Simulation summary

| Crystal | Symmetry | System | Functional | Remark | Ionization energy [eV] | expt. |
|---|---|---|---|---|---|---|
| PbBr2 | P63mc | sheet, 2 layers | DFT-LDA | - | 6.9 | - |
| 3R-moly disulfide | R3m | nanosheet, number of layers: 3 | DFT-LDA | doubtful | 5.5 | MoS2 (2H monolayer, P63/mmc): ionisation energy = 6.02 eV (monolayer, UPS) |
| orthorhombic germanium(II) selenide | - | nanosheet, number of layers: 2 | DFT-LDA | - | 4.8 | GeSe (orthorhombic (GeS-type, Pnma)): ionisation energy = 5.47 eV (photoemission) |
| In3Al2P5 | R3m | (11-20) surface, 4.1 Å film | AM05 | - | 5.6 | - |